Simulation summary

Sc3GaO (Pmmm) was studied in r2SCAN-L, where its atomic volume equals 16.8 Å³/atom.

Zn3CdO2S2 (C2) was studied in PET-OMAD-S+D3(BJ) (machine-learned potential), where its atomic volume equals 15.8 Å³/atom.

AgAlS2 (R-3m) (+1% biaxial strain in the (0001) plane) was studied in PBEsol, where its atomic volume equals 19.6 Å³/atom. As measured, unstrained AgAlS2 (P3m1) has a volume of 18.14 Å³/atom (diffraction).

Within r2SCAN, ordered Fe2Sb0.25As0.5P0.25 (Imm2) (remark: doubtful) is found to have an atomic volume of 14.4 Å³/atom.

Sr2CaSnTe2Se2 (P2/m) was studied in WC, where its atomic volume equals 31.1 Å³/atom.

Within PBEsol, t-lanthanum vanadate is found to have an atomic volume of 14.9 Å³/atom. When LaVO4 (P21/c) is measured, the volume is 13.91 Å³/atom (diffraction).

Within LAK, CaRu2SiGe (I4mm) is found to have an atomic volume of 17.9 Å³/atom.

Within PBEsol, Sr2SSe (R3m) is found to have an atomic volume of 28.3 Å³/atom.

CsHgInCl6 (P312) was studied in LDA, where its atomic volume equals 31.9 Å³/atom.

HfIrSn (F-43m) was studied in HISS+SOC, where its atomic volume equals 20.9 Å³/atom.

Within PBEsol, InGa2Al2P5 (Imm2) is found to have an atomic volume of 21.2 Å³/atom.

Within PET-MAD-S 1.6 (machine-learned potential), Hf2NbN2 (R-3m) is found to have an atomic volume of 13.5 Å³/atom.

Within r2SCAN+D4, In3Al3P5Bi (Cm) is found to have an atomic volume of 24.5 Å³/atom.

Within PET-MAD-S 1.6 (machine-learned potential), beta-TaNO (biaxial ε_∥ = -1%, (001) plane) is found to have an atomic volume of 10.6 Å³/atom. In experiments on unstrained TaNO (P21/c), the volume is 10.76 Å³/atom (diffraction).

K3TaTe4 (I-43m) was studied in SCAN+rVV10, where its atomic volume equals 38.0 Å³/atom.

SrPtO3 (Imma) was studied in r2SCAN+D3(BJ)-ATM, where its atomic volume equals 12.4 Å³/atom.